First-principles data

According to HSE06, double perovskite RuLa2LiO6 (+2.4% biaxial strain parallel to (001)) has a largest local magnetic moment (spin contribution) of 2.136 μ_B and a median optical transition energy of 8.341 eV. In the lab, unstrained RuLa2LiO6 (P21/c) shows an ordered moment of 2.2 μB (powder, for Ru, neutron diffraction). At the TASK level, MnAgNaH6 [F-43m, #216] shows a largest local magnetic moment (spin contribution) of 3.255 μ_B. According to r2SCAN, MnBAsO [Pmc21] has a largest local magnetic moment (spin contribution) of 3.820 μ_B. According to HISS, RuF2Cl2 [Cmmm, #65] (with the lattice vectors of RuF2Br2) has a largest local magnetic moment (spin contribution) of 1.409 μ_B. At the HSE06 level, CrAsSe [Pca21] (spins parallel) shows a largest local magnetic moment (spin contribution) of 3.137 μ_B. At the AM05 level, MoCdF6 [R-3, #148] (+1.6% biaxial strain parallel to (0001)) shows a largest local magnetic moment (spin contribution) of 1.679 μ_B. According to PBEsol, NiLi2Br5 [Cm, #8] (-0.8% biaxial strain parallel to (010)) has a largest local magnetic moment (spin contribution) of 0.265 μ_B, a ΔE vs. the undeformed cell of 0.239 meV/atom and an average of the two in-plane principal stresses (tension taken as positive) of -0.171 GPa. According to PBEsol, Np2Te5 [P4_2/nmc, #137] (uniaxial strain ε = +1.5% along [110]) (remark: doubtful: the k-mesh, or the interpolation on it, may be too coarse) has a largest local magnetic moment (spin contribution) of 3.442 μ_B. At the PBE+U level, Rb2CrV4O13 [C2] shows a largest local magnetic moment (spin contribution) of 2.030 μ_B. According to HSE12s, V5MgO12 [C2, #5] (uniaxial strain ε = +1% along [100]) has a largest local magnetic moment (spin contribution) of 2.314 μ_B, a ΔE vs. the undeformed cell of 0.334 meV/atom and a uniaxial tensile stress (negative in compression) of 0.852 GPa. According to r2SCAN, AuRuF6 [R-3, #148] has a largest local magnetic moment (spin contribution) of 1.994 μ_B. According to HSE06, PuAl3 [Pm-3m] (+1.5% biaxial strain in the (001) plane) (remark: doubtful: the result may have an error that comes from the set-up or the analysis) has a largest local magnetic moment (spin contribution) of 5.069 μ_B. According to HSE06, RbCaVI2Cl4 [C2] (spins alternating (010) planes) has a largest local magnetic moment (spin contribution) of 1.906 μ_B. At the HSE06+D3(BJ) level, HoSCl [Pmmn, #59] (uniaxial strain ε = -0.75% along [001]) shows a largest local magnetic moment (spin contribution) of 3.938 μ_B. According to r2SCAN, Sr2FeO4 [I4/mmm] (spins up-up-down-down) has a largest local magnetic moment (spin contribution) of 3.294 μ_B. Experimentally, Sr2FeO4 (I4/mmm) has an ordered moment of 2.65 μB (for Fe, 1.8 K, neutron powder diffraction). According to HSE06, FeY6O12 [R-3, #148] has a largest local magnetic moment (spin contribution) of 3.076 μ_B.